First-principles data

## W₄SeS₃Te₄ (space group #8)
r2SCAN+D3(BJ) results
volumetric mass density: 8.665 g/cm³
mean nearest-neighbor separation: 2.515 Å
a: 11.54 Å
unit cell dimension b: 6.716 Å
cell length c: 8.303 Å
conventional unit-cell parameter β: 122.2 °

## Mn₂FeSi (space group #216)
DFT (r2SCAN) results
remark: not the ground state; doubtful: the run may have ended in a false, metastable or unconverged electronic or spin state
volumetric mass density: 6.714 g/cm³
mean nearest-neighbor separation: 2.497 Å
a: 5.766 Å
mean Fe-site bond distance (CN = 8): 2.497 Å
expt.: a = 5.672 Å (polycrystal, 295 K, X-ray diffraction)

## TaPt₂Al (space group #123)
DFT (r2SCAN) results
volumetric mass density: 16.32 g/cm³
mean nearest-neighbor separation: 2.685 Å
a: 2.881 Å
cell length c: 7.334 Å
mean Pt-site bond distance (CN = 13): 2.830 Å

## BaLaNb₂O₆ (space group #123)
DFT (r2SCAN) results
volumetric mass density: 6.831 g/cm³
mean nearest-neighbor separation: 2.194 Å
a: 4.085 Å
cell length c: 8.130 Å
mean Nb-site bond distance (CN = 6): 2.040 Å

## BeCuF₄ (space group #14)
hybrid DFT (HSE06) results
volumetric mass density: 4.268 g/cm³
a: 5.052 Å
unit cell dimension b: 4.537 Å
cell length c: 5.432 Å
conventional unit-cell parameter β: 111.8 °
mean bond length at the Be site for 6-fold coordination: 1.814 Å

## CuAl₂ (space group #65)
DFT (r2SCAN) results
volumetric mass density: 4.570 g/cm³
mean nearest-neighbor separation: 2.684 Å
a: 3.877 Å
unit cell dimension b: 11.61 Å
cell length c: 3.793 Å
mean Cu-site bond distance (CN = 12): 2.715 Å
expt.: CuAl2 (θ, I4/mcm): density = 4.36 g/cm³

## InGaN₂ (space group #10)
DFT (r2SCAN) results
volumetric mass density: 7.985 g/cm³
mean nearest-neighbor separation: 2.170 Å
a: 5.484 Å
unit cell dimension b: 3.141 Å
cell length c: 7.699 Å
conventional unit-cell parameter β: 90.03 °

## VZn₃ (space group #225)
DFT (r2SCAN) results
volumetric mass density: 7.265 g/cm³
mean nearest-neighbor separation: 2.637 Å
a: 6.090 Å
mean Zn-site bond distance (CN = 12): 2.773 Å

## TiHfCAs (space group #187)
DFT (r2SCAN) results
volumetric mass density: 8.911 g/cm³
mean nearest-neighbor separation: 2.359 Å
a: 3.345 Å
cell length c: 12.05 Å
mean Hf-site bond distance (CN = 3): 2.287 Å

## LaAlSe2 (space group Pmn21)
hybrid DFT (HSE06) results
volumetric mass density: 5.551 g/cm³
mean nearest-neighbor separation: 2.693 Å
a: 4.153 Å
unit cell dimension b: 7.834 Å
cell length c: 5.954 Å
average Al-site bond length (first coordination sphere): 2.444 Å

## Ni₃Co₂Cu (space group #164)
DFT (r2SCAN) results
volumetric mass density: 8.975 g/cm³
mean nearest-neighbor separation: 2.403 Å
a: 3.965 Å
cell length c: 4.858 Å
average Ni-site bond length (first coordination sphere): 2.561 Å

## InBr₂Cl (space group #5)
HSE06+D3 results
volumetric mass density: 4.147 g/cm³
mean nearest-neighbor separation: 2.611 Å
a: 6.628 Å
unit cell dimension b: 11.66 Å
cell length c: 6.730 Å
conventional unit-cell parameter β: 107.3 °